Computed values

compound; symmetry; case; theory; calculated electronic band gap [eV]; experiment
PbPdZr; F-43m; in the TiPdPb lattice; HSE06; 0.57; -
CrCa2SbO6; C2/m; -; HSE06; 3.43; -
InPdF6; C2/m; -; PBEsol+DMFT; 1.38; -
TaNb5P6; Amm2; -3% biaxial strain in the (100) plane, other dimensions held; SCAN; 0.00; -
ordered Mo0.75W0.25Se2; R3m; -; r2SCAN+D3(BJ); 1.02; -
Mn2B2Ge; Cmmm; -; r²SCAN; 0.00; -
CH7Ga3O; P-1; -; HSE06+D3(BJ); 3.70; -
HgCd3S3Te; R3m; on the lattice of HgZn3S3Te; mTASK; 0.79; -
AsTe2; C2/m; -; HSE06; 0.00; -
PbGe3O8; C2/m; uniaxial [010] strain of -1.6%; HSE06@PBE; 2.26; -
4H-SnS2; P63mc; -; HSE06; 2.16; band gap = 2.22 eV (4-layer polytype, optical absorption)
AuCoS2; P63/mmc; -; B3PW91; 1.52; -